formula; symmetry; case; functional; atomic volume [Å³/atom]; experimental value
K2SeBr6; Fm-3m; -1% uniaxial strain along [110]; PET-OMat-S (machine-learned potential); 34.0; unstrained K2SeBr6 (Fm-3m): volume = 30.91 Å³/atom (diffraction)